DFT results

At the r²SCAN level, orthorhombic titanium zirconium selenide TiZrSe4 (Imma, orthorhombic) shows a density of 5.107 g/cm³, a mean distance to the nearest neighbour of 2.599 Å, a lattice constant a of 7.341 Å, a lattice constant b of 7.631 Å, a lattice constant c of 10.56 Å and a mean distance from the Zr site to its 6 nearest neighbours of 2.683 Å.

Experimentally, unstrained RuSi (β, B2, Pm-3m) has a density of 8.5 g/cm³. At the PBEsol level, CsCl-type RuSi (uniaxial strain ∥ [001]: -1.5%) shows a density of 8.735 g/cm³, a mean distance to the nearest neighbour of 2.517 Å, a shortest distance from Si to its first shell of neighbours of 2.517 Å, a longest distance from Si to its first shell of neighbours of 2.517 Å and a mean transverse strain of 0.338 %.

At the PBEsol level, rhombohedral MnCaSSe (R3m, rhombohedral) (remark: not the ground state) shows a density of 4.149 g/cm³, a mean distance to the nearest neighbour of 2.678 Å, a lattice constant a of 3.892 Å, a lattice constant c of 18.86 Å and a mean distance from the Ca site to its 6 nearest neighbours of 2.838 Å.

When V2O5 (Pmmn) at ambient pressure is measured, the density is 3.4 g/cm³ (given as relative density). According to PBE, V2O5 (P2/m) (at 5 GPa) has a density of 3.409 g/cm³, a mean distance to the nearest neighbour of 1.699 Å and a shortest distance from V to another atom of 1.636 Å.

At the PBEsol level, ZrSi3O8 (C2) shows a density of 2.338 g/cm³, a mean distance to the nearest neighbour of 1.649 Å, a lattice constant a of 7.487 Å, a lattice constant b of 7.621 Å, a lattice constant c of 7.554 Å and a β of the conventional cell of 90.03 °.

According to PBE, Na3OI (Pm-3m) (+2.4% biaxial strain in the (001) plane) has a density of 3.199 g/cm³, a mean distance to the nearest neighbour of 2.578 Å, a shortest distance from Na to its first shell of neighbours of 2.336 Å, a longest distance from Na to its first shell of neighbours of 2.426 Å and a strain normal to the (001) plane of -1.422 %.

Experimentally, unstrained TiN (face-centred cubic, Fm-3m) has a density of 5.4 g/cm³ (298 K). At the PBEsol level, δ-TiN (biaxially strained by +1% in the (001) plane) shows a density of 5.436 g/cm³, a mean distance to the nearest neighbour of 2.094 Å, a shortest distance from N to its first shell of neighbours of 2.094 Å, a longest distance from N to its first shell of neighbours of 2.124 Å and a strain normal to the (001) plane of -0.418 %.

At the PBEsol level, trigonal PtFe3SeTe3 (P3m1, trigonal) (remark: doubtful) shows a density of 9.678 g/cm³, a mean distance to the nearest neighbour of 2.541 Å, a lattice constant a of 3.995 Å and a mean distance from the Fe site to its 8 nearest neighbours of 2.590 Å.

In experiments on Ta3Si (PTi3 type, P42/n), the density is 14.11 g/cm³. According to PBEsol, Cr3Si-type Ta3Si has a density of 14.54 g/cm³, a mean distance to the nearest neighbour of 2.611 Å, a lattice constant a of 5.071 Å and a mean distance from the Ta site to its 14 nearest neighbours of 2.947 Å.

At the PBE level, Cu3Au-type Ni3Pt (remark: doubtful) shows a density of 12.62 g/cm³.

According to r²SCAN, Ti4TaC2N3 (R3m) has a density of 7.258 g/cm³, a mean distance to the nearest neighbour of 2.140 Å, a lattice constant a of 3.053 Å, a lattice constant c of 37.28 Å and a mean distance from the Ta site to its 6 nearest neighbours of 2.186 Å.

According to r²SCAN, orthorhombic PtAgRhAl intermetallic (Pmmm, orthorhombic) has a density of 12.09 g/cm³, a mean distance to the nearest neighbour of 2.708 Å and a mean distance from the Rh site to its 12 nearest neighbours of 2.769 Å.

Experiment gives Cu2MnSnS4 (I-42m) a density of 4.32 g/cm³ (tetragonal, X-ray density) and a = 5.52 Å (tetragonal). According to PBEsol, stannite Cu2MnSnS4 (I-42m) has a density of 4.521 g/cm³, a mean distance to the nearest neighbour of 2.311 Å, a lattice constant a of 5.427 Å, a lattice constant c of 10.70 Å and a mean distance from the S site to its 4 nearest neighbours of 2.341 Å.

Measurements on LiMnNbO4 (P4322) find a = 6.186, c = 8.531 Å (powder, X-ray diffraction). According to PBEsol, tetragonal lithium manganese niobium oxide LiMnNbO4 (P4_322, tetragonal) (remark: not the ground state) has a density of 4.600 g/cm³, a mean distance to the nearest neighbour of 1.927 Å, a lattice constant a of 6.066 Å, a lattice constant c of 8.585 Å and a mean distance from the Mn site to its 6 nearest neighbours of 2.127 Å.

At the PBE level, HfNbCN (P4/mmm) shows a density of 10.71 g/cm³, a mean distance to the nearest neighbour of 2.250 Å, a lattice constant a of 3.182 Å, a lattice constant c of 4.553 Å and a mean distance from the Hf site to its 6 nearest neighbours of 2.259 Å.

According to PBEsol, tetragonal BaPO3 (I4/mmm, tetragonal) has a density of 5.517 g/cm³, a mean distance to the nearest neighbour of 1.903 Å, a lattice constant a of 5.868 Å, a lattice constant c of 7.562 Å and a mean distance from the P site to its 6 nearest neighbours of 2.013 Å.